First-principles data

Ca2Pd2Cd (Immm) | r²SCAN | volume 23 Å³/atom
HfIrSn (F-43m) | PBEsol | density of states within about 0.2 eV of the Fermi level 1.312 states/eV per atom | mean Fermi velocity 2.629 10⁵ m/s | shear modulus (Hill average) 47.77 GPa | Young's modulus (Hill average) 130.4 GPa | elastic constant C11 235.3 GPa | elastic constant C12 123.7 GPa
Ni2SiO4 (Fd-3m), +3% biaxial strain in the (111) plane, other dimensions held | LDA+U | largest spin moment on one atom 1.759 μB [experiment: Ni2SiO4 (Pnma): ordered moment = 2.08 μB (for Ni, the larger of two sites' moments, at 2 K, by neutron diffraction, on a powder)]
FrLi3S2 (P-3m1) | PET-MAD-S 1.6 (machine-learned potential) | volume 33 Å³/atom
defect chalcopyrite cadmium thiogallate (I-4) | B1WC | computed smallest direct gap 3.219 eV [experiment: smallest direct gap = 3.25 eV (thiogallate, 300 K, forbidden transition, optical)]
La2Pd4PtAu3Ag2 (Pm) | r²SCAN | formation energy -0.7 eV/atom
CsIrSe2 (P-3m1), on the lattice of CsIrS2 | optB86b-vdW (remark: without LO-TO splitting) | highest zone-center phonon 244 cm-1
Rb2LiAlF6 (P-3m1), biaxially strained by -1% in the (11-20) plane | PET-MAD-S 1.6 (machine-learned potential) | volume 14 Å³/atom
Mg4Rh3Ni (R-3m) | optB88-vdW | formation energy -0.5 eV/atom
SrSiP2 (I-42d) | PBEsol | elastic constant C33 56.67 GPa | elastic constant C44 24.84 GPa | highest zone-centre vibration of the computed cell 489.9 cm⁻¹ | Poisson's ratio (Hill average) 0.297 | longitudinal speed of sound in a polycrystal 5.366 km/s | transverse speed of sound in a polycrystal 2.883 km/s
VCrPt4 (Pmmm), uniaxially strained by +1.5% along [010] | SevenNet-l3i5 (machine-learned potential) | volume 15 Å³/atom
AlN (R3m), +1.6% uniaxial strain along [0001] | MEAM (force field) | energy relative to the unstrained cell 2.128 meV/atom | uniaxial stress, positive in tension 4.130 GPa
Cu4Hg2SiGeS8 (Pm), uniaxially strained by +0.5% along [100] | PBEsol (remark: without LO-TO splitting) | highest zone-center phonon 493 cm-1
CaSnTe2 (P4/mmm) | SCAN (remark: doubtful: the gap is so narrow that the bands may be inverted) | hole mass (harmonic mean over directions) 0.032 m_e
CsAg2RhCl6 (R-3) | MACE-MPA-0 (machine-learned potential) | volume 32 Å³/atom
zinc-blende beryllium selenide, biaxially strained by +2.4% in the (111) plane | PBEsol | energy relative to the unstrained cell 9.692 meV/atom | mean in-plane stress, positive in tension 4.179 GPa
ZrTiSi2 (Amm2) | HSE06 (remark: doubtful: it includes the strain energy of another functional's geometry) | energy relative to the Pmn21 structure 29.66 meV/atom
Mg5ZnO6 (Amm2) | BLYP+D3(BJ) | computed band gap 2.4 eV
WMoS3Se (P3m1) | LDA | computed band gap 0.7 eV
Zn5S2Te3 (Imm2) | PET-OMat-S+D3(BJ) (machine-learned potential) (remark: without LO-TO splitting) | highest zone-center phonon 301 cm-1
KTaAs2 (I-42d) | PBEsol | lowest optical phonon at the zone centre (negative if imaginary) 15.11 cm⁻¹
ZrAuCl6 (P-1) | HSE06+D3(BJ) | computed band gap 0.0 eV
MgSn2 (C2/c) | PBEsol | mean distance from the Sn site to its 10 nearest neighbours 3.211 Å
Hg3SSeTe (Cm), with the lattice vectors of Cd3SSeTe | HISS+SOC (remark: doubtful: so small a gap may close between the k-points) | computed band gap 0.1 eV